| formula | space group | case | method | remark | result | expt. |
|---|---|---|---|---|---|---|
| CsAgLi2Sn2S4 | Cm | - | hybrid DFT (HSE06) | - | lowest optical phonon at the zone centre (negative if imaginary) 27.80 cm⁻¹ | - |
| ordered InP0.5Sb0.5 | C2/m | - | hybrid DFT (HSE06) | without LO-TO splitting | top optical phonon 180 cm-1 | - |
| RbNa4CuO2Se | P4/mmm | - | DFT (r2SCAN) | - | volume 21.8 Å³/atom | - |
| TaP | I4_1md | - | DFT (r2SCAN) | - | density 11.19 g/cm³; mean distance to the nearest neighbour 2.524 Å; mean distance from P to its 6 nearest neighbours 2.531 Å | density = 11.1 g/cm³ |
| MoCu | Pmma | on the lattice of MoPt | hybrid DFT (HSE06) | - | density of states within about 0.2 eV of the Fermi level 0.564 states/eV per atom; mean Fermi velocity 4.846 10⁵ m/s | - |
| Li2Be2PBi | P4mm | - | DFT (PBEsol) | doubtful: the gap is so narrow that the bands may be inverted | mean electron mass 0.30 m_e | - |
| Al5Bi2AsSe3 | Pmm2 | - | PBEsol+D3(BJ) | - | energy of mixing from Al5As3Se3 and Al5Bi3Se3 in the Pmm2 structure 18.23 meV/atom | - |
| Cu5In | C2/m | - | DFT (r2SCAN) | - | density of states within about 0.2 eV of the Fermi level 0.299 states/eV per atom | - |
| SrCa5O6 | C2/m | -1% biaxial strain in the (001) plane | N12 | - | calculated band gap 3.55 eV | - |
| Ti2PtPd | Cmmm | - | DFT (r2SCAN) | - | lattice constant a 5.649 Å; lattice constant b 7.697 Å; lattice constant c 2.818 Å; density 10.77 g/cm³; mean distance to the nearest neighbour 2.772 Å | - |
| AgGaGeSe4 | I-4 | - | PET-OMat-S (machine-learned potential) | - | energy of formation -0.38 eV/atom | - |
| L21 TiCu2Al | - | +3% uniaxial strain along [110] | PET-OMat-S (machine-learned potential) | - | volume 13.8 Å³/atom | unstrained TiCu2Al (Fm-3m): volume = 13.66 Å³/atom (diffraction) |
| Mg4Sc4CoNi | Cmmm | - | MACE-MPA-0 (machine-learned potential) | - | energy of formation -0.21 eV/atom | - |
| NiAgCu3 | Imm2 | +3% biaxial strain in the (001) plane, other dimensions held | DFT (r2SCAN) | - | mean distance to the nearest neighbour 2.544 Å; shortest distance from Ag to its first shell of neighbours 2.717 Å; longest distance from Ag to its first shell of neighbours 2.868 Å | - |
| Ba3Ga3Ge2SbO14 | P321 | - | MACE-MPA-0 (machine-learned potential) | - | shear modulus (Hill average) 40.70 GPa; Young's modulus (Hill average) 105.8 GPa; elastic constant C11 129.1 GPa; elastic constant C12 59.38 GPa; elastic constant C13 64.67 GPa; elastic constant C33 158.8 GPa | - |
| ordered YSc0.5In0.5N2 | P4/mmm | -1% biaxial strain in the (001) plane | hybrid DFT (HSE06) | - | calculated smallest direct gap 1.032 eV; energy relative to the unstrained cell 3.420 meV/atom; mean in-plane stress, positive in tension -3.995 GPa | - |
| TaMo4 | R-3m | - | hybrid DFT (HSE06) | - | density of states within about 0.2 eV of the Fermi level 0.377 states/eV per atom | - |
| Pt2Mo-type MoNi2 | Immm | - | vdW-DF-C09 | - | calculated band gap 0.00 eV | - |
| LiYCl4 | C2/m | - | PET-MAD-S 1.6+D3(BJ) (machine-learned potential) | - | energy of formation -2.47 eV/atom | - |
| CaMg2NBi | P4/mmm | - | DFT (r2SCAN) | doubtful: the cell and its end members may not have kept one structure | energy of mixing from Ca3NBi and Mg3NBi in the Pm-3m structure 24.38 meV/atom | - |
| ScZn2SbSO5 | P1 | - | DFT (PBEsol) | - | calculated band gap 1.53 eV | - |
| SrPdZn4 | F-43m | on the lattice of SrPdAu4 | hybrid DFT (HSE06) | - | calculated band gap 0.00 eV | - |
| Sc3Ag2 | P-3m1 | - | DFT (PBEsol) | without LO-TO splitting | top optical phonon 211 cm-1 | - |
| Y2ScRh3Ni6 | C2/m | - | optB86b-vdW | - | density of states within about 0.4 eV of the Fermi level 1.116 states/eV per atom; spin polarisation near the Fermi level -19.20 %; largest spin moment on one atom 0.369 μB | - |
| ordered Cs0.25Rb0.75Te | Pm | - | DD-r2SCANH | - | calculated band gap 2.22 eV | - |
| Sc3InO6 | R-3 | - | DFT (PBEsol) | - | mean electron mass 0.71 m_e | - |
| HfAuAl | P6_3/mmc | on the lattice of NbAuAl | r2SCAN+SOC | - | calculated band gap 0.00 eV | - |
| In3GaAs3Sb | R3m | - | hybrid DFT (HSE06) | - | calculated band gap 0.34 eV | - |
| CoB2O4 | C2/c | - | DFT (PBEsol) | not the ground state | largest spin moment on one atom 2.563 μB | - |
| SrZnAl2O5 | C2 | - | optB88-vdW | - | hole mass (harmonic mean over directions) 2.286 m_e | - |
| AuCu2VSe4 | P-42m | - | PET-MAD-S 1.6 (machine-learned potential) | - | energy of formation -0.48 eV/atom | - |
| TaW3CN3 | Pmm2 | on the lattice of VW3CN3 | DFT (PBEsol) | - | phonon-limited resistivity at 300 K 18.2 μΩ cm | - |